high-temperature V3O5 (space group C2/c) by r²SCAN => net magnetization 0.6 μB/atom
cubic V-Co compound V7Co (space group Im-3m) by r²SCAN+DMFT at 600 K with a fixed double counting => relative change in ρ at one-tenth of the assumed scattering rate 82 %
tetragonal copper magnesium aluminum selenide (CuMg2AlSe4) (space group I-42m) by r²SCAN => cell volume per atom 24 Å^3/atom
monoclinic Ta2TeSe2 (space group P21/m), (10-1) face by r²SCAN+rVV10 => WF 4.5 eV
Ba6Bi3O (space group Cmc21) by PBEsol => cell volume per atom 44 Å^3/atom
Y2Pt (space group Pnma) by Meep, on r²SCAN => WGP extinction ratio at 248 nm 32.6 dB, wire grid polarizer transmission (248 nm) 45 %
monoclinic scandium selenide (Sc3Se4) (space group C2/m) by r²SCAN+rVV10 => cell volume per atom 22 Å^3/atom
tetragonal silver zinc gallium sulfide (AgZn2GaS4) (space group I-4) by HSE06 => theoretical minimum direct band gap 2.49 eV
tetragonal thallium mercury telluride (Tl2Hg5Te8) (space group I-4m2) by r²SCAN+rVV10 (remark: without scattering by electrons) => r2SCAN phonon thermal conductivity in the a direction at 300 K from Boltzmann transport theory 0.46 W m⁻¹ K⁻¹, κ_lat,b (300 K, BTE, r2SCAN) 0.46 W m⁻¹ K⁻¹, phonon thermal conductivity along the c axis at 300 K from r2SCAN Boltzmann transport calculations 0.49 W m⁻¹ K⁻¹, Tr(κL)/3 of the isotopically pure material at 300 K (BTE, r2SCAN functional) 0.47 W m⁻¹ K⁻¹, lattice thermal conductivity along the most conductive direction at 300 K (BTE, r2SCAN) 0.49 W m⁻¹ K⁻¹
monoclinic ZrSi2O6 (space group C2/c), (010) face by r²SCAN (remark: perhaps lowered by a distortion) => surface energy γ 1.5 J/m²
rhombohedral Ag3SbTe3 (space group R-3), temperature: 300, carriers: holes, doping: 19 by r²SCAN's bands with HSE06's correction to the gap (with spin-orbit coupling) => bandgap calculated with spin–orbit coupling (SOC) 0.86 eV
double perovskite Sr2YNbO6 by DD-r²SCANH with spin-orbit coupling => theoretical band gap 5.9 eV; vs measured: band gap = 3.9 eV (powder, diffuse reflectance)